DFT results

MgZr2O5 [Cmcm, No. 63] was studied in diffusion Monte Carlo on cohesion (with LDA's fixed nodes, against r2SCAN), where its correction by diffusion Monte Carlo to the cohesive energy equals 0.03 eV per atom. Within DFT-r2SCAN, PbTh2N2 [I4/mmm] (remark: the magnetic order is undecided) is found to have a net moment of 0.00 μB/atom. LiPbCl3 [Cmcm, No. 63] was studied in the RPA on the volume (on r2SCAN's orbitals), where its volume by the RPA equals 21.92 Å³ per atom. LiCaMgSiN3 [C2/m, No. 12] was studied in AFQMC on cohesion (against r2SCAN), where its correction by AFQMC to the cohesive energy equals -0.03 eV per atom. CaAl2Si2-type BaMg2As2 was studied in r2SCAN+rVV10, where its bulk modulus equals 51 GPa. Within DFT-r2SCAN, Zr3Si2 [P4/mbm, No. 127] is found to have an energy of formation of -0.93 eV/atom. Experiment gives Zr3Si2 (P4/mbm) a formation enthalpy of -385 kJ/mol (298 K). BiAlS2 [P2/c, No. 13] was studied in DFT-r2SCAN, where its energy of formation equals -0.88 eV/atom. D023 hafnium trialuminide [I4/mmm, No. 139] was studied in the RPA on formation and cohesion (on r2SCAN's orbitals), where its cohesive energy by the RPA equals 4.41 eV per atom and its formation energy by the RPA equals -0.40 eV per atom. As measured, HfAl3 (I4/mmm) has a formation enthalpy of -148 kJ/mol (powder, 300 K, high-temperature direct drop calorimetry). SbSiSe [C2/m, No. 12] was studied in r2SCAN+rVV10, where its shear modulus equals 16 GPa and its Young's modulus equals 39 GPa. KMn3S6 [P-3m1, No. 164] was studied in r2SCAN+rVV10, where its density equals 3.50 g/cm³, its energy above competing phases equals 76 meV/atom, its cohesive energy equals 3.86 eV/atom and its states at Fermi level equals 0.36 per eV per atom. Within G₀W₀@r2SCAN (with r2SCAN's spin-orbit coupling added), MgZrO3 (magnesium zirconium trioxide) [R3c, No. 161] is found to have a computed least direct gap by G0W0 with spin-orbit coupling of 7.28 eV and a computed excess of the least direct gap over the band gap by G0W0 with spin-orbit coupling of 0.02 eV. Within DFT-r2SCAN, the Na13Pb2 (1-10) surface [P-1, No. 2] is found to have a surface energy of 0.28 J/m2. Ca4Al2Si2O11 [C2, No. 5] (compare: mixture) was studied in LDA against the same mixture relaxed again, where its energy in LDA above the mixture of its competing phases equals -6 meV per atom. Within DFT-r2SCAN, Rb3Ir2H9 [P6_3/mmc, No. 194] is found to have a net moment of 0.00 μB/atom. Within r2SCANh, K2PtAs2 [Cmcm, No. 63] is found to have a computed band gap of 1.07 eV. MnWO4 (manganese tungsten oxide) [P2/c, No. 13] was studied in DFT-r2SCAN, where its gain of a spin spiral over the lowest collinear order equals 0.0 meV per magnetic atom, its twist of the spin spiral equals 0 ° per nm, its angle from collinear of the spiral's nearest spins that turn equals 0.00 ° and its share of a twist's cost that competing couplings take away equals 40 %. Within DFT-r2SCAN, Heusler Co2FeSn [Fm-3m] is found to have a largest atomic moment of 3.19 μB, a magnetisation of 1.32 T, a size of the spin polarisation at Fermi level of 100 % and a lead of parallel spins over the best other order of 152.5 meV per magnetic atom. In the lab, Co2FeSn (Fm-3m) shows a saturation moment per atom of 1.295 μB (film, 5 K, magnetometry). Cd2OS [Pna2_1, No. 33] (light: lamp, lifetime: 1, gap: HSE06, bands: semilocal) was studied in HSE06, with r2SCAN's spin-orbit correction, where its computed band gap in the cell equals 1.63 eV. the Hf2ZrN4 (001) surface [Cmcm, No. 63] was studied in r2SCAN+rVV10, where its surface energy equals 1.89 J/m2. Zn2VO4 [P4_122, No. 91] was studied in r2SCAN+rVV10, where its energy of formation equals -2.09 eV/atom. the La8Ge5Te (100) surface [I-4, No. 82] was studied in DFT-r2SCAN, where its surface energy equals 0.88 J/m2. ordered Ba0.5Ca0.5F2 [Cmc2_1, No. 36] was studied in DFT-r2SCAN, where its density equals 3.98 g/cm³, its energy above competing phases equals 71 meV/atom and its cohesive energy equals 5.42 eV/atom. Within r2SCAN+U, NaCu3F7 [C2/c, No. 15] is found to have a shear modulus of 31 GPa and a Young's modulus of 81 GPa. Within diffusion Monte Carlo on cohesion (with LDA's fixed nodes), Ca2Mg5Si8O22F2 [C2/m] is found to have a cohesive energy by diffusion Monte Carlo of 6.15 eV per atom. the FeSbTe (010) surface [P2_1/c, No. 14] was studied in DFT-r2SCAN, where its surface energy equals 0.65 J/m2. Within DFT-r2SCAN, Sc2FeSi2 [C2/m, No. 12] is found to have a shear modulus of 79 GPa and a Young's modulus of 191 GPa. Within DFT-HSE06, Mg4VO5 [I4/m, No. 87] is found to have a net moment of 0.00 μB/atom. La5AgS8 [I-4, No. 82] was studied in DFT-r2SCAN, where its volume equals 23.8 Å³/atom. ThMg2Si2 [P-3m1, No. 164] was studied in DFT-r2SCAN, where its bulk modulus equals 72 GPa. the CuAsTe (010) surface [Pnma, No. 62] was studied in r2SCAN+rVV10, where its surface energy equals 0.53 J/m2. the chalcopyrite MgSnP2 (102) surface was studied in DFT-r2SCAN, where its surface energy equals 0.82 J/m2. In2Ge2O7 [Fd-3m] was studied in the RPA on the volume (on r2SCAN's orbitals), where its volume by the RPA equals 10.43 Å³ per atom. In the lab, In2Ge2O7 (C2/m) shows a volume of 12.73 Å³/atom (300 K, diffraction).